HSE06+D3(BJ) predicts that the (0001) surface of β-Ge3N4 [P63/m] (6.2 Å film) has a computed E_g (direct) of 2.162 eV.
GLLB-SC gives SnSi₂Ge₃ [I4̄m2, No. 119] a computed E_g (direct) of 0.461 eV.
DFT (PBEsol) predicts that the (0001) surface plane of beta-Si₃N₄ (film thickness 7.3 Å) has a computed E_g (direct) of 1.799 eV. In the lab, bulk Si3N4 (Fd-3m) shows a band gap of 5.05 eV.
DFT (PBE) predicts that the (101) surface plane of calcium cadmium fluoride CaCdF₄ [P4/mmm, No. 123] (film thickness 6.4 Å) has a computed E_g (direct) of 4.255 eV.
rSCAN predicts that a free-standing 2D crystal of α-SnO (N = 4 layers) has a computed E_g (direct) of 2.093 eV. Measurements on bulk SnO (P4/nmm) find a smallest direct gap of 2.5 eV.
PBE0@PBE predicts that In2AlPAs2 [Cm] has a computed E_g (direct) of 1.729 eV.
HSE06+D3(BJ) gives the (010) surface plane of H-LaBO₃ (film thickness 7.7 Å) a computed E_g (direct) of 5.315 eV.
hybrid DFT (HSE06) predicts that the (001) surface of LaYO3 [C2/m] (22.9 Å film) has a computed E_g (direct) of 4.801 eV.